Simulation summary

In₄AlGaN₆ in Cm, monoclinic; r²SCAN; V/N: 13.9 Å³/atom
K₂PdCl₄ in P4/mmm, tetragonal, +3.6% biaxial strain in the (100) plane; r²SCAN; calculated minimum direct band gap: 1.826 eV; vs expt.: unstrained K2PdCl4 (P4/mmm): optical gap = 1.83 eV (single crystal, 8 K, optical absorption)
RbCl in Pm-3m; GGA-PBEsol; V/N: 29.4 Å³/atom; vs expt.: RbCl (Fm-3m): volume = 35.63 Å³/atom (diffraction)
FeZn₃C₄ in Immm, orthorhombic; GGA-PBEsol; electronic DOS in a window of about ±0.2 eV centered on the Fermi energy: 0.291 states/eV per atom
TiIn₃O₆ in R3, rhombohedral; GGA-PBE; total magnetic moment per atom: 0.05 Bohr magnetons per atom
ordered Mg₀.₅Cd₀.₅SnO₂ in Pm, monoclinic; r2SCAN+D3(BJ) (remark: doubtful: it includes the strain energy of another functional's geometry); heat of formation: -1.66 eV atom⁻¹
Sr₂NF in R3̄m, rhombohedral; GGA-PBE; heat of formation: -1.86 eV atom⁻¹
ordered In₀.₇₅Ga₀.₂₅Se₀.₅S₀.₅ in P3m1, trigonal, -1% biaxial strain in the (0001) plane; PBE+D3(BJ); V/N: 26.3 Å³/atom
InGaAlP₃ in P3m1, trigonal; PET-OMat-S (machine-learned potential); V/N: 22.7 Å³/atom
Y3NiAlS7 in P63, -1% biaxial strain in the (0001) plane; PET-OMat-S (machine-learned potential) (remark: not the ground state); V/N: 20.1 Å³/atom
NbOF2 in P4/mmm; GGA-PBEsol; heat of formation: -2.81 eV atom⁻¹
ordered GaP₀.₅Sb₀.₅ in P4̄m2, tetragonal; SevenNet-l3i5 (machine-learned potential); bulk modulus B: 58 GPa
BeO in P4₂/mnm, tetragonal; r²SCAN (remark: without LO-TO splitting); highest Γ-point phonon frequency: 997 cm-1; vs expt.: BeO (bromellite, P63mc): highest zone-centre phonon = 1097 cm⁻¹ (Raman)
As in Im3̄m, cubic, at 0.5 GPa; MACE-MPA-0 (machine-learned potential); shear modulus (VRH average): 8.78 GPa; E_VRH: 25.26 GPa; single-crystal elastic constant C11: 81.91 GPa; single-crystal elastic constant C12: 61.61 GPa; single-crystal elastic constant C44: 7.97 GPa; vs expt.: As (R-3m) at ambient pressure: Young's modulus = 75.8 GPa
ordered Sc₀.₅In₀.₂₅Al₀.₂₅N in R3̄m, rhombohedral, R-3m order with 20% unlike pairs; GGA-PBEsol; V/N: 10.8 Å³/atom
Ce₂YScO₆ in P3m1, trigonal; GGA-PBEsol; crystal density: 6.270 g cm⁻³; average nearest-neighbor distance: 2.230 Å; cell length a: 3.679 Å; length of lattice vector c: 11.52 Å; average nearest-neighbor distance at the 4-coordinate Sc site: 2.114 Å
MnFe₂Pt₂Ni₇ in Pmmm, orthorhombic; MACE-MPA-0 (machine-learned potential); V/N: 12.2 Å³/atom
Rb2NaBiCl6 in P4/mmm; DFT-LDA; V/N: 30.4 Å³/atom
Pt₂PdNiSi₄ in Pm, monoclinic, +2% biaxial strain in the (100) plane, other dimensions held; GGA-PBEsol; average nearest-neighbor distance: 2.392 Å; shortest Si–neighbor distance in the first coordination shell: 2.359 Å; first-shell Si bond distance (max.): 2.760 Å
SbNiO3 in R3; HSEsol; total magnetic moment per atom: 0.00 Bohr magnetons per atom
Mg₅In in P6̄2m, hexagonal, +1.5% uniaxial strain along [0001]; GGA-PBEsol; electronic DOS in a window of about ±0.2 eV centered on the Fermi energy: 0.471 states/eV per atom
Cd₂HgTe₃ in C222, orthorhombic, +1% biaxial strain in the (001) plane; Stillinger-Weber (force field); total energy per atom referenced to zero strain: 1.202 meV atom⁻¹; average in-plane stress (tensile positive): 0.564 GPa
Mn₂OSe in P4̄m2, tetragonal, +1% biaxial strain in the (001) plane; rVV10+U; maximum spin magnetic moment on a single atom: 4.325 Bohr magnetons
ordered CdIn₀.₅Al₁.₅O₄ in Cm, monoclinic, +4.5% biaxial strain in the (001) plane, other dimensions held; GGA-PBEsol (remark: doubtful); harmonic mean of the directional hole effective masses: 2.439 m0